Simulation summary

PET-OMat-S (machine-learned potential) run on KLi2P in R3m finished: E_f = -0.6 eV atom⁻¹
r²SCAN run on Ca4AsSbO in I4mm, -0.8% biaxial strain in the (100) plane finished: calculated bandgap = 1.4 eV
GAM run on AuPdPt2Sr8 in P-1 finished: N(E) within ~0.4 eV of E_F = 0.634 states/eV per atom, Sr4PtPd–Sr4PtAu mixing energy (C2/m endmembers as reference) = -2.076 meV per atom
HSE run on AuTi3 in P4/mmm, +2% (001) biaxial strain finished: volume per atom = 17 Å³/atom [measured: unstrained AuTi3 (Pm-3m): volume = 17.83 Å³/atom (diffraction)]
rVV10 run on O4Pb3 in P21/c (remark: without LO-TO splitting) finished: top zone-centre optical mode = 554 cm^-1 [measured: O4Pb3 (minium, P42/mbc): highest zone-centre phonon = 548 cm⁻¹ (powder, 295 K, micro-Raman)]
HSE run on Cu2LaZn2 in I4/mmm finished: bulk modulus B_0 = 72 GPa
GGA-PBEsol run on ScLiZnAl in F-43m finished: intrinsic resistivity at 300 K = 19 μΩ-cm
r²SCAN run on PbFCl-type FLaSe in P4/nmm finished: unit-cell parameter a = 4.153 Å, unit cell dimension c = 7.163 Å, crystallographic density D_x = 6.369 g/cm3, ⟨d_NN⟩ = 2.760 Å [measured: a = 4.14, c = 7.17 Å (β, PbFCl type)]
GGA-PBEsol run on PdPt3Ge4 in Pm finished: E_f = -0.5 eV atom⁻¹
MS1 run on Nb2PtZr in P42/mmc (remark: doubtful: it includes the strain energy of another functional's geometry) finished: E_f = -0.5 eV atom⁻¹
r2SCAN+rVV10 run on As2Ga3In2Sb3 in R3m, +1% (10-10) biaxial strain finished: volume per atom = 29 Å³/atom
LDA run on CSnTi2 in R3m finished: calculated bandgap = 0.0 eV
DD-r2SCANH run on ZrGeO4 in I41/amd, -0.5% biaxial strain in the (001) plane finished: calculated bandgap = 7.4 eV
revTPSS run on Ba3S2Se in P-3m1 finished: volume per atom = 34 Å³/atom
r2SCAN+D3(BJ) run on chalcopyrite-type CuN2P, -2.4% (110) biaxial strain finished: volume per atom = 9 Å³/atom
rVV10 run on ClSe2 in C2/m finished: calculated bandgap = 0.4 eV